Computed values

Task: estimate the DFT (r2SCAN) result for Al6Cu2Co2RhPdHf6 (P-6).
Answer: formation energy from the elements -0.6 eV per atom

Q: What does DFT-PBEsol give for ordered ZrSi0.5Ge0.5O4 (I-4m2)?
A: The formation energy from the elements is -3.0 eV per atom.

Q: What does PET-OMat-S+D3(BJ) (machine-learned potential) give for InAlSc4N6 (Cmmm)?
A: The formation energy from the elements is -1.5 eV per atom.

Q: What does PET-OMAD-S (machine-learned potential) give for CdHg3Mg4S2Se6 (Cm)?
A: The formation energy from the elements is -0.8 eV per atom.

Q: What does MACE-MPA-0+D3(BJ) (machine-learned potential) give for ordered Cd0.8Hg0.2Se (R3m)?
A: The formation energy from the elements is -0.5 eV per atom.

Task: estimate the DFT-PBEsol result for Al3NiRh2 (P4/mmm).
Answer: formation energy from the elements -0.9 eV per atom

Q: What does rSCAN give for In2CuAgTe4 (I-42m) (remark: doubtful: it includes the strain energy of another functional's geometry)?
A: The formation energy from the elements is -0.4 eV per atom.

Q: What does hybrid DFT (HSE06) give for In4AlCu3Ni2 (Cm) (remark: doubtful: it includes the strain energy of another functional's geometry)?
A: The formation energy from the elements is -0.2 eV per atom.

Task: estimate the r2SCAN+D3(BJ) result for Ti5HfTe18 (P1).
Answer: formation energy from the elements -0.6 eV per atom

Task: estimate the DFT (r2SCAN) result for CdAs2 (Pna2_1).
Answer: formation energy from the elements -0.1 eV per atom
Measurements on CdAs2 (tetragonal, I4122) find a formation enthalpy of -17.5 kJ/mol (298 K).

Task: estimate the r2SCAN+D3(BJ)-ATM result for VNbC (C2/m) (remark: doubtful: it includes the strain energy of another functional's geometry).
Answer: formation energy from the elements -0.5 eV per atom

Task: estimate the DFT-PBEsol result for Al3Ga2CuY3 (P-62m).
Answer: formation energy from the elements -0.6 eV per atom

Q: What does optB88-vdW give for Hf2AgZn2 (P4/mbm) (remark: doubtful: it includes the strain energy of another functional's geometry)?
A: The formation energy from the elements is -0.1 eV per atom.

Q: What does r2SCAN+D3(BJ)+SOC give for ordered CaIrGa0.5Al0.5 (C2/c) (remark: doubtful: it includes the strain energy of another functional's geometry)?
A: The formation energy from the elements is -0.6 eV per atom.

Q: What does vdW-DF2 give for In3Al2P3Sb2 (Cm) (remark: doubtful: it includes the strain energy of another functional's geometry)?
A: The formation energy from the elements is -0.3 eV per atom.

Task: estimate the DFT (LDA) result for Ca2Mg3La (P4/mmm) (remark: doubtful: it includes the strain energy of another functional's geometry).
Answer: formation energy from the elements -0.1 eV per atom

Q: What does MACE-MPA-0 (machine-learned potential) give for ordered Ga0.6Al0.4P (Imm2)?
A: The formation energy from the elements is -0.5 eV per atom.

Q: What does DFT (r2SCAN) give for YScCu2 (P4/mmm)?
A: The formation energy from the elements is -0.3 eV per atom.

Task: estimate the hybrid DFT (HSE06) result for Magnéli phase Ti6O11 (P-1) (remark: doubtful: it includes the strain energy of another functional's geometry).
Answer: formation energy from the elements -3.2 eV per atom
In the lab, Ti6O11 (P-1) shows a formation enthalpy of -5248.1 kJ/mol (298 K).

Q: What does DFT (LDA) give for CuPd6Ba2P (R-3m) (remark: doubtful: it includes the strain energy of another functional's geometry)?
A: The formation energy from the elements is -0.5 eV per atom.

Task: estimate the hybrid DFT (HSE06) result for ordered MgSi0.5Ge0.5PAs (C2).
Answer: formation energy from the elements -0.4 eV per atom

Q: What does MACE-MPA-0 (machine-learned potential) give for Bi3Ni (Pnma)?
A: The formation energy from the elements is -0.1 eV per atom.
In the lab, it shows a formation enthalpy of -8.001 kJ/mol, or -0.02073 eV/atom (298.15 K, solution calorimetry in liquid Bi).

Task: estimate the DFT-PBEsol result for Sn3Sr9O2 (P-3m1).
Answer: formation energy from the elements -1.2 eV per atom

Task: estimate the hybrid DFT (HSE06) result for ordered AgTe0.5S1.5 (Cc).
Answer: formation energy from the elements -0.1 eV per atom

Task: estimate the PET-OMAD-S (machine-learned potential) result for ordered Mg0.75Cd1.25Si (P-43m).
Answer: formation energy from the elements 0.0 eV per atom

Q: What does DFT (LDA) give for HfCa6O8 (Fm-3m) (remark: doubtful: it includes the strain energy of another functional's geometry)?
A: The formation energy from the elements is -3.5 eV per atom.

Q: What does SevenNet-0 (machine-learned potential) give for Sc6Co3As2P (C2)?
A: The formation energy from the elements is -0.9 eV per atom.

Task: estimate the DFT-PBEsol result for Mg3Cd3Se5Te (Cm).
Answer: formation energy from the elements -0.8 eV per atom

Task: estimate the OFR2 result for PbHgGe4Se4Te2 (Cm) (remark: doubtful: it includes the strain energy of another functional's geometry).
Answer: formation energy from the elements -0.2 eV per atom

Q: What does mBEEF give for Pt2MnZr (I4/mmm) (remark: doubtful: it includes the strain energy of another functional's geometry)?
A: The formation energy from the elements is -0.9 eV per atom.

Task: estimate the MACE-MPA-0 (machine-learned potential) result for Hf3TiRu2 (Amm2).
Answer: formation energy from the elements -0.5 eV per atom

Q: What does rVV10 give for Sn2Se3 (P-3m1)?
A: The formation energy from the elements is -0.4 eV per atom.